Calculated properties

Crystal & Space group & Case & expt. & Functional & Remark & Result \\
\hline
SnGe4Si7 & P1 & neutral point defect Si_{i}, 24-atom supercell, elemental reference states & - & r2SCAN+SOC & doubtful: it includes the strain energy of another functional's geometry & energy of formation 4.0 eV \\
GeCu2O4 & I-42m & - & - & GGA-PBE & - & atomic volume 12 Å3/atom \\
GeSi2N4 & P2_1/m & (0 1 0) surface plane, 7.4 Å thick & - & PBE+D3 & - & EA 4.8 eV \\
InGa5P6 & P3m1 & point defect Zn_{Ga} (site 1 of 5), 20% Zn-doped & - & GGA-PBE & - & length of lattice vector a 3.919 angstrom; lattice parameter c 19.53 angstrom; doped-site bond distance d_avg, averaged over the 4 nearest neighbours 2.396 angstrom; volume change per atom -0.426 % \\
chalcopyrite AgGaSe2 & I-42d & - & volume = 24.42 Å³/atom (diffraction) & PET-MAD-S 1.6 (machine-learned potential) & - & atomic volume 25 Å3/atom \\
VS2 & R-3m & - & - & LDA & doubtful: it includes the strain energy of another functional's geometry & formation energy -1.1 eV atom⁻¹ \\
InGaAl2O6 & Cm & - & - & GGA-PBE & - & mean Ga–neighbor distance (4 nearest neighbors) 1.862 angstrom; mean In–neighbor distance (4 nearest neighbors) 2.140 angstrom \\
CuZn & R-3m & (10-10) surface, 3.8 Å film & - & GGA-PBEsol & - & surface formation energy 1.4 J m⁻² \\
TiNbCN & R3m & neutral point defect V_{Nb}, 28-atom supercell, elemental reference states & - & PET-MAD-S 1.6 (machine-learned potential) & - & energy of formation 3.4 eV \\
Hg5S2Se2Te & Imm2 & (100) surface, 8.7 Å film & - & GGA-PBEsol & - & E_vac − E_VBM 5.1 eV \\
ordered CdS0.5Te0.5 & P3m1 & (11-20) surface plane, 8.7 Å thick & - & GGA-PBEsol & - & EA 4.0 eV \\
ZrTiO4 & Pc & - & - & MACE-MPA-0 (machine-learned potential) & - & atomic volume 11 Å3/atom \\
akimotoite (MgSiO3) & - & (11-20) surface plane, 9.4 Å thick & - & optB88-vdW & - & E_vac − E_VBM 7.2 eV \\
IrCo2Ga3 & P4/mmm & neutral point defect V_{Ga} (next to 8 Co and 6 Ga), 24-atom supercell & - & GGA-PBEsol & - & density of electronic states g(E) within roughly 0.4 eV on either side of the Fermi level 0.464 states/eV per atom; total magnetic moment per cell 0.000 μB; max. atomic spin moment ms 0.000 μB \\
PdSe2 & Pa-3 & (001) surface, 12.4 Å film & PdSe2 (puckered pentagonal layered, Pbca): work function = 4.88 eV (film, 20 layers, Kelvin probe force microscopy) & GGA-PBE & - & workfunction 4.9 eV \\
Ba5P4 & Pnma & - & - & HSE & doubtful: the k-mesh, or the interpolation on it, may be too coarse & calculated direct gap Eg,dir 1.850 eV \\